[PBEsol] rhombohedral ordered Sc0.6In0.2Al0.2N (R3m, No. 160), +3% (0001) biaxial strain: unit cell dimension a = 3.233 angstrom, c lattice constant = 37.81 angstrom, mass density = 5.046 g/cm3, ⟨d_NN⟩ = 2.231 angstrom, shortest N–X distance (X in the first shell) = 2.156 angstrom, first-shell N bond distance (max.) = 2.346 angstrom
[r²SCAN] melilite-type Sr2MgGe2O7, uniaxially strained by +0.5% along [001] (remark: doubtful): directionally averaged hole effective mass (harmonic mean) = 6.317 m_e
[HSE06@PBE] ordered GeS0.5Se0.5, free-standing 2D crystal, +1% in-plane uniaxial strain perpendicular to the shortest lattice vector: ionization potential (IP) = 4.48 eV
[r²SCAN+D3(BJ)] Sn4S5Se3 (Pm), Pm order with 50% unlike pairs: volume = 24.3 Å3/atom
[PBEsol] monoclinic FeCrSi2 (P21, No. 4), uniaxially strained by +1.5% along [100]: first-shell Si bond distance (max.) = 2.913 angstrom, mean transverse normal strain = -0.408 %
[PBE] rhombohedral ordered AlAs0.5Sb0.5 (R3m, No. 160), +2.4% (10-10) biaxial strain: c lattice constant = 21.27 angstrom, mass density = 3.752 g/cm3, ⟨d_NN⟩ = 2.566 angstrom, shortest Sb–X distance (X in the first shell) = 2.650 angstrom, first-shell Sb bond distance (max.) = 2.740 angstrom, strain perpendicular to the (10-10) plane = -1.439 %
[r²SCAN] monoclinic Sn6SiC5 (Cm, No. 8), P = 2 GPa: unit cell dimension a = 13.80 angstrom, b = 3.182 angstrom, c lattice constant = 10.81 angstrom, mass density = 6.482 g/cm3, ⟨d_NN⟩ = 2.011 angstrom, shortest Sn–X distance (X in the first shell) = 2.117 angstrom
[r²SCAN+D3(BJ)-ATM] minrecordite (CaZnC2O6): calculated energy gap = 4.81 eV
[PBEsol] GaAl2PAs2 (P3m1), at 2 GPa: static dielectric constant = 12.0
[PET-OMAD-S (machine-learned potential)] tetragonal ordered Hf0.5Zr0.5Se2 (P-4m2, No. 115), P = 3 GPa: volume = 22.4 Å3/atom
[PBE] Zr8CN7 (C2/m): wavenumber of the lowest-lying optical phonon at the Brillouin zone centre (negative if imaginary) = 121.6 1/cm
[HSE06@PBE] tetragonal ordered SrHf0.5Zr0.5O3 (I4/m, No. 87): calculated energy gap = 5.65 eV
[PBE] NiRuAl2 (P4/mmm): calculated energy gap = 0.00 eV
[PBE] trigonal RuNi2Si6 (P-3m1, No. 164): wavenumber of the lowest-lying optical phonon at the Brillouin zone centre (negative if imaginary) = 73.62 1/cm
[r²SCAN0] antifluorite Mg2Sn (Fm-3m), at 2 GPa: calculated energy gap = 1.12 eV; vs measured: Mg2Sn (antifluorite, Fm-3m) at ambient pressure: band gap 0.21 eV (298 K)
[PBE] tetragonal Nb5Mn4P4 (I4/m, No. 87): enthalpy of formation = -0.80 eV per atom
[PBE+D3(BJ)] trigonal TaWSe2Te2 (P3m1, No. 156) (remark: doubtful): density of states N(E) averaged over approximately E_F ± 0.4 eV = 0.466 states/eV per atom
[PBE] cubic indium suboxide (Pn-3m, No. 224): volume = 22.7 Å3/atom
[r²SCAN] rhombohedral Nb4TiCN4 (R3m, No. 160), P = 5 GPa: density of states N(E) averaged over approximately E_F ± 0.2 eV = 0.416 states/eV per atom
[PBE] trigonal K3S2O (P3, No. 143), +0.8% (0001) biaxial strain: volume = 27.5 Å3/atom
[PBE] Mg2ZnO3 (Immm), +2% biaxial strain in the (010) plane, other dimensions held: calculated energy gap = 2.39 eV
[PBEsol] tetragonal ordered Ba0.5Sr0.5MoO3 (P4/mmm, No. 123), -2.4% (001) biaxial strain: density of states N(E) averaged over approximately E_F ± 0.2 eV = 0.334 states/eV per atom, average in-plane stress (σ_xx + σ_yy)/2 (tensile > 0) = -12.48 GPa
[PBE] monoclinic YGaAl4N6 (Cm, No. 8), (100) biaxial strain, ε_∥ = +4.5%, ε_⊥ = 0: conduction-band effective mass = 0.23 m_e
[PBE] HfO2 (P42/nmc), at 12 GPa: wavenumber of the lowest-lying optical phonon at the Brillouin zone centre (negative if imaginary) = 113.4 1/cm
[revTPSS] trigonal HgSbSe2 (P3m1, No. 156) (remark: doubtful: it includes the strain energy of another functional's geometry): enthalpy of formation = 0.06 eV per atom
[r²SCANh] Al2NP (P-6m2): calculated minimum vertical band gap = 1.890 eV
[PBE] rhombohedral ordered Hf0.5Zr0.5N (R-3m, No. 166): density of states N(E) averaged over approximately E_F ± 0.4 eV = 0.305 states/eV per atom
[r²SCAN] monoclinic ordered Zn0.5Cd0.5S0.5Se0.5 (Pm, No. 6), uniaxially strained by +1% along [010]: calculated energy gap = 1.44 eV; vs measured: Zn0.5Cd0.5S0.5Se0.5 (wurtzite, P63mc): band gap 2.43 eV (film, 300 K, optical transmission)
[LDA] InGa2As3 (P3m1): B_0 = 67 GPa
[PBEsol] orthorhombic ordered Sn0.25Ge0.125Si0.625 (Pmm2, No. 25): unit cell dimension a = 4.037 angstrom, b = 8.123 angstrom, c lattice constant = 5.751 angstrom, mass density = 3.966 g/cm3, ⟨d_NN⟩ = 2.425 angstrom
[PBE0@PBE] rhombohedral ordered Mg0.5Cd0.5Se (R3m, No. 160): calculated energy gap = 2.74 eV
[PET-MAD-S 1.6 (machine-learned potential)] PtAgCuAl (Pmmm): Voigt–Reuss–Hill shear modulus = 54.58 GPa, Young's modulus (Voigt–Reuss–Hill average) = 145.4 GPa